Compound, Symmetry, System, Theory, Calculated minimum vertical band gap [eV], measured
ordered Si0.5Ge0.5O2, Cmmm, "(100) slab, 9.2 Å thick film", PBE0@PBE, 4.851, -
CdHgSSe, P3m1, -, HSE06 hybrid DFT, 0.885, -
CaF2 (calcium fluoride), -, "(010)-oriented film, thickness: approx. 7 Å", HSEsol, 8.458, -
Sc2Ge2S5, P-3m1, "isolated sheet, 2-layer stack", rev-vdW-DF2, 0.988, -
zinc-blende Si0.5Ge0.5, F-43m, "(110) slab, hydrogen-terminated film, 9.8 Å thick", DFT (PBEsol), 0.981, -
WSSe, Cm, "isolated sheet, 2-layer stack", DFT-LDA, 1.711, "WSSe (alloy, P63/mmc): optical gap 1.77 eV (1 layer, micro-photoluminescence peak)"
cadmoselite (CdSe), -, "(10-10) slab, 3.7 Å thick film", DFT (PBE), 1.733, "bulk CdSe (hexagonal, P63mc): band gap 1.74 eV"
Zn3O2S, Imm2, -, HSE06@PBE, 1.631, -